{"formula": "W2CaBaO8", "sg": "I-4", "case": "external pressure of 15 GPa", "xc": "GGA-PBEsol", "volume [Å³ per atom]": 12.6}
{"formula": "PtTa4C4Sn", "sg": "P3m1", "xc": "LAK", "remark": "doubtful: it includes the strain energy of another functional's geometry", "formation energy [eV per atom]": -0.01}
{"formula": "Ag5Cl3I2", "sg": "Immm", "xc": "PET-OMat-S (machine-learned potential)", "remark": "without LO-TO splitting", "highest zone-center phonon [cm⁻¹]": 157}
{"formula": "LiSr", "sg": "Pm-3m", "xc": "LDA (VWN)", "density of states within about 0.2 eV of the Fermi level [states/eV per atom]": 1.017, "mean Fermi velocity [10⁵ m/s]": 4.909}
{"formula": "VS", "sg": "Cmcm", "experiment": "VS (P63/mmc): volume = 14.21 Å³/atom (diffraction)", "xc": "GGA-PBEsol", "volume [Å³ per atom]": 12.9}
{"formula": "Al3P2As", "sg": "Cm", "xc": "PET-OMat-S (machine-learned potential)", "volume [Å³ per atom]": 21.7}
{"formula": "NiPtCo6", "sg": "P-6m2", "xc": "GGA-PBEsol", "formation energy [eV per atom]": -0.04}
{"formula": "Hf3P2S3", "sg": "P-62m", "case": "+1.2% uniaxial strain along [11-20]", "xc": "SevenNet-l3i5 (machine-learned potential)", "energy relative to the unstrained cell [meV/atom]": 1.394, "uniaxial stress, positive in tension [GPa]": 1.929}
{"formula": "Nb3Ta4C7", "sg": "R-3m", "case": "(0001) in-plane biaxial strain of +3%, no out-of-plane cell relaxation", "xc": "GGA-PBEsol", "density of states within about 0.4 eV of the Fermi level [states/eV per atom]": 0.352, "energy relative to the unstrained cell [meV/atom]": 44.20, "mean in-plane stress, positive in tension [GPa]": 20.55}
{"formula": "Nb2TaC3", "sg": "R32", "xc": "GGA-PBEsol", "lattice constant a [Å]": 5.240, "lattice constant c [Å]": 8.579, "density [g/cm³]": 9.837, "mean distance to the nearest neighbour [Å]": 2.253, "shortest distance from Nb to its first shell of neighbours [Å]": 2.253, "longest distance from Nb to its first shell of neighbours [Å]": 2.265}
{"formula": "NiCo2Si6", "sg": "Immm", "xc": "MACE-MPA-0 (machine-learned potential)", "volume [Å³ per atom]": 13.1}
{"formula": "TaCrN2", "sg": "P4/mmm", "xc": "GGA-PBE", "magnetic moment [μB per atom]": 0.58}
{"formula": "GeBiSbS4", "case": "sheet, +4% uniaxial strain in its plane, at right angles to a shortest lattice vector", "xc": "rev-vdW-DF2", "mean distance to the nearest neighbour [Å]": 2.668, "height between the outermost atoms [Å]": 9.960, "shortest distance from S to its first shell of neighbours [Å]": 2.502, "longest distance from S to its first shell of neighbours [Å]": 3.172, "transverse strain in the plane [%]": -1.081}
{"formula": "VReS4", "case": "sheet, -2% biaxial strain in its plane", "xc": "AM05", "electron effective mass [electron masses]": 0.59}
{"formula": "rock-salt NaCl", "sg": "Fm-3m", "experiment": "band gap = 8.5 eV (NaCl type)", "xc": "HSE06@PBE", "computed smallest direct gap [eV]": 6.513}
{"formula": "In6PN5", "sg": "P31m", "xc": "GGA-PBEsol", "remark": "without LO-TO splitting", "highest zone-center phonon [cm⁻¹]": 556}
{"formula": "ZnCdCl4", "case": "two-dimensional crystal, biaxial strain ε∥ = +3%", "xc": "HSE06@PBE", "ionization energy [eV]": 9.03}
{"formula": "AlB2N3", "sg": "Cmc21", "case": "-1.6% biaxial strain parallel to (010)", "xc": "r²SCAN", "lattice constant a [Å]": 2.680, "lattice constant b [Å]": 14.72, "lattice constant c [Å]": 4.293, "density [g/cm³]": 3.554, "mean distance to the nearest neighbour [Å]": 1.608, "shortest distance from B to its first shell of neighbours [Å]": 1.563}
{"formula": "AlLuO3", "sg": "R3c", "xc": "GGA-PBEsol", "remark": "doubtful: it includes the strain energy of another functional's geometry", "formation energy [eV per atom]": -3.31}
{"formula": "TiAl2SrO6", "sg": "P4/mmm", "xc": "GGA-PBEsol", "formation energy [eV per atom]": -2.67}
{"formula": "ScTaFeCo", "sg": "P4mm", "xc": "r²SCAN", "remark": "doubtful: it includes the strain energy of another functional's geometry", "formation energy [eV per atom]": -0.17}
{"formula": "BiRh2Zr2Sb", "sg": "R3m", "xc": "MACE-MPA-0 (machine-learned potential)", "volume [Å³ per atom]": 21.6}
{"formula": "Zn2CaSb2", "sg": "P-3m1", "xc": "TPSS", "density of states within about 0.2 eV of the Fermi level [states/eV per atom]": 0.037}
{"formula": "In4TeSe2S", "sg": "R3m", "xc": "PBE+D3(BJ)", "lattice constant a [Å]": 4.069, "lattice constant c [Å]": 49.72, "density [g/cm³]": 5.428, "mean distance to the nearest neighbour [Å]": 2.679}
{"formula": "TiGeSiO6", "sg": "P2", "xc": "r²SCAN", "remark": "doubtful", "electron effective mass [electron masses]": 3.22}
{"formula": "Li8SiO6", "sg": "P63cm", "experiment": "volume = 9.03 Å³/atom (diffraction)", "xc": "LDA", "volume [Å³ per atom]": 8.5}
{"formula": "Ga3InN4", "sg": "Cm", "case": "+1% biaxial strain parallel to (100)", "experiment": "Ga3InN4 (alloy, P63mc): band gap = 2.55 eV (film, 105 nm, 295 K, optical transmission)", "xc": "HSE06@PBE", "computed smallest direct gap [eV]": 1.890}
{"formula": "Hf2GeSiO8", "sg": "I-4", "case": "external pressure of 6 GPa", "xc": "PBE0@PBE", "computed smallest direct gap [eV]": 7.609}
{"formula": "NbGaO4", "sg": "P21/c", "xc": "SevenNet-l3i5 (machine-learned potential)", "bulk modulus [GPa]": 223}
{"formula": "wurtzite CdO", "sg": "P63mc", "experiment": "CdO (Fm-3m): volume = 12.94 Å³/atom (diffraction)", "xc": "LAK", "volume [Å³ per atom]": 17.1}
{"formula": "1T-PdSe2", "xc": "LDA", "remark": "doubtful", "mean Fermi velocity [10⁵ m/s]": 5.542}
{"formula": "AlFeBi2O6", "sg": "R3", "case": "-2% biaxial strain parallel to (0001)", "xc": "PET-OMat-S (machine-learned potential)", "remark": "not the ground state", "energy relative to the unstrained cell [meV/atom]": 10.39, "mean in-plane stress, positive in tension [GPa]": -7.044}